[DFT-LDA] Ni3Ti (Fmmm): volume = 11.0 A^3/atom [expt.: Ni3Ti (P63/mmc): volume = 11.67 Å³/atom (diffraction)]